GGA-PBEsol gives ordered Cd<sub>0.5</sub>Hg<sub>0.25</sub>Zn<sub>0.25</sub>S (Cm) a volume of 23.5 Å³ per atom.
HISS predicts that HfTa2W8 (C2/m) has a volume of 16.4 Å³ per atom.
DFT-LDA gives CrNi2Ga (P4/mmm) a volume of 11.3 Å³ per atom.
r2SCAN meta-GGA predicts that the barium palladium oxide Ba<sub>2</sub>Pd<sub>3</sub>O<sub>5</sub> (Cmmm) (15 GPa) has a volume of 14.0 Å³ per atom.
GGA-PBEsol gives Sc2FeRu3C2P2 (Cm) (-0.8% biaxial strain in the (100) plane) a volume of 12.9 Å³ per atom.
r2SCAN meta-GGA predicts that the cesium rubidium rhenium oxide CsRb<sub>2</sub>ReO<sub>4</sub> (I-4) has a volume of 22.1 Å³ per atom.
r2SCAN+rVV10 predicts that TiSnPtTe6 (Cm) (-1.2% biaxial strain in the (010) plane) has a volume of 28.7 Å³ per atom.
GGA-PBEsol gives Hf2Ti2In (Pmmm) (-1% biaxial strain in the (001) plane) a volume of 19.4 Å³ per atom.
SOGGA gives CuAgSb<sub>2</sub>N<sub>4</sub> (I-4) a volume of 14.0 Å³ per atom.
SOGGA predicts that intermetallic RhAu<sub>8</sub> (I4/mmm) has a volume of 16.3 Å³ per atom.
CHGNet 0.3.0 (machine-learned potential) predicts that YI<sub>3</sub>O<sub>9</sub> (P2<sub>1</sub>/c) has a volume of 16.1 Å³ per atom.
r2SCAN meta-GGA gives Bi3RuTi2O9 (C2/m) a volume of 12.8 Å³ per atom.
r2SCAN meta-GGA predicts that Pb<sub>7</sub>S<sub>5</sub>Se<sub>2</sub> (C2/m) ((001)-plane biaxial strain: -1.5%) has a volume of 27.0 Å³ per atom.
DFT-LDA predicts that magnesium boron nitride (P4/mmm) ((001)-plane biaxial strain: +1%) has a volume of 10.5 Å³ per atom. Measurements on unstrained Mg3BN3 (P63/mmc) find a volume of 12.46 Å³/atom (diffraction).
PET-OMat-S (machine-learned potential) predicts that NbMoSiC<sub>3</sub> (P3m1) has a volume of 12.7 Å³ per atom.
rev-vdW-DF2 gives Mg2Ge5ZnO8 (P4mm) a volume of 14.2 Å³ per atom.
GGA-PBEsol predicts that ordered In<sub>0.25</sub>Ga<sub>0.375</sub>Al<sub>0.375</sub>N (P3m1) has a volume of 12.0 Å³ per atom.
LAK predicts that the titanium chromium nitride Ti<sub>2</sub>CrN<sub>3</sub> (I4/mmm) ((001)-plane biaxial strain: -2.25%) has a volume of 9.3 Å³ per atom.
GGA-PBEsol predicts that Ba2IrO4 (I4/mmm) (-2% biaxial strain in the (001) plane) has a volume of 14.6 Å³ per atom.
PET-OMat-S (machine-learned potential) predicts that intermetallic La<sub>5</sub>Ga<sub>2</sub>Sn (I4/mcm) has a volume of 31.0 Å³ per atom.
AM05 gives BeHg3Se2Te2 (Pmm2) a volume of 28.6 Å³ per atom.
r2SCAN meta-GGA predicts that Al<sub>3</sub>B<sub>2</sub>Sb<sub>5</sub> (I-4m2) ((001)-plane biaxial strain: -4.5%) has a volume of 23.3 Å³ per atom.
CHGNet 0.3.0 (machine-learned potential) predicts that ordered PuAs<sub>0.75</sub>P<sub>0.25</sub> (Pm-3m) ((001)-plane biaxial strain: +1.5%) has a volume of 24.6 Å³ per atom.
r2SCAN+D3(BJ)-ATM predicts that alpha-CF4 (C2/c) (at 4 GPa) has a volume of 10.1 Å³ per atom. When CF4 (C2/c) at ambient pressure is measured, the volume is 13.28 Å³/atom (diffraction).